First-principles data

1. Ru2ThGe2 (space group I4/mmm, tetragonal), (100) surface, 6.4 Å film: r²SCAN average DOS within approximately ±0.2 eV of the Fermi level 0.774 states/eV per atom
2. Ti2HfSi3C6 (space group P31m, trigonal), neutral Hf on the Ti site (Hf_Ti), 36-atom cell: GGA-PBEsol calculated widest gap in the density of states around E_F 1.040 eV, calculated gap between the highest occupied and lowest unoccupied levels 1.040 eV
3. Sn2Mo (space group P6_222, hexagonal), (0001) surface, 12.3 Å film: LDA work function 4.64 eV
4. Ni (nickel), (111) surface, 8.0 Å film: GGA-PBEsol E_surf 2.31 J/m2; vs expt.: Ni (Fm-3m): mean surface energy = 2.385 J/m² (high temperature, printed temperature unit doubtful)
5. GeSi2N4 (space group Pm, monoclinic), substitutional C on the N site (C_N) (site 4 of 8), 4.17% C: GGA-PBEsol cell spin magnetic moment 1 μ_B, maximum local spin moment 0.371 μ_B
6. In5AuNi2Pd2 (space group Pm, monoclinic): PET-OMat-S (machine-learned potential) Voigt–Reuss–Hill shear modulus 31.62 GPa, E_VRH 85.31 GPa, isotropic Poisson ratio (VRH) 0.349
7. Sn2AlCuO6 (space group R3, rhombohedral), substitutional Cd on the Al site (Cd_Al), 1 in 4: PET-OMAD-S (machine-learned potential) ΔE_sub 4.49 eV
8. LiNbO3-type ScFeO3 (space group R3c), neutral Fe vacancy, 40-atom cell, from the pure elements: GGA-PBE formation energy E_f 2.87 eV
9. Ge3C (space group P6_3mc, hexagonal), neutral vacancy on the Ge sublattice (V_Ge) (next to 1 C), 32-atom cell, Ge-rich: PBE+D3 (remark: doubtful: it includes the strain energy of another functional's geometry) formation energy E_f -0.41 eV
10. SiP2 (silicon diphosphide) (space group Pbam, orthorhombic), neutral Si self-interstitial (Si_i), 48-atom cell: LAK calculated widest gap in the density of states around E_F 0.894 eV, calculated gap between the highest occupied and lowest unoccupied levels 0.000 eV; vs expt.: undoped SiP2 (Pbam): optical gap = 1.89 eV (300 K, optical absorption)
11. Pb2SrBaS4O16 (space group Pm, monoclinic): MACE-MPA-0 (machine-learned potential) volume 14.3 Å3/atom
12. ilmenite-type magnesium metagermanate (space group R-3, rhombohedral): PBE0 calculated band gap 6.14 eV; vs expt.: MgGeO3 (Pbca): optical gap = 5.68 eV (polycrystal, 295 K, diffuse reflectance)